Simulation summary

TaGe (space group F4̄3m) | GGA-PBEsol (remark: without LO-TO splitting) | maximum zone-center phonon frequency (no LO-TO splitting) 243 1/cm
Ge₂C (space group P3̄m1) | r²SCAN (remark: without LO-TO splitting) | maximum zone-center phonon frequency (no LO-TO splitting) 656 1/cm
RbAgF₃ (space group Pm3̄m), +0.5% uniaxial deformation along [111] | r²SCAN (remark: without LO-TO splitting) | maximum zone-center phonon frequency (no LO-TO splitting) 440 1/cm; vs expt.: unstrained RbAgF3 (tetragonal distorted perovskite, I4/mcm): highest zone-centre phonon 477 cm⁻¹ (powder, 300 K, Raman)
ordered W₀.₂₅Mo₀.₇₅O₂ (space group R3̄) | MACE-MPA-0 (machine-learned potential) (remark: without LO-TO splitting) | maximum zone-center phonon frequency (no LO-TO splitting) 623 1/cm
chalcopyrite MgSiN2 (space group I-42d), -3.6% biaxial strain in the (001) plane, other dimensions held | GGA-PBEsol (remark: without LO-TO splitting) | maximum zone-center phonon frequency (no LO-TO splitting) 929 1/cm; vs expt.: unstrained MgSiN2 (wurtzite-derived orthorhombic, Pna21): highest zone-centre phonon 1026 cm⁻¹ (powder, Raman)
GaAlN2 (space group R3m) | PET-OMat-S (machine-learned potential) (remark: without LO-TO splitting) | maximum zone-center phonon frequency (no LO-TO splitting) 693 1/cm
ordered Sc₀.₅In₀.₅N (space group P4/mmm) | GGA-PBEsol (remark: without LO-TO splitting) | maximum zone-center phonon frequency (no LO-TO splitting) 507 1/cm
ordered Ba₀.₅Sr₀.₅TiO₃ (space group Amm2), +2.4% biaxial strain in (001), no Poisson relaxation | GGA-PBEsol (remark: without LO-TO splitting) | maximum zone-center phonon frequency (no LO-TO splitting) 644 1/cm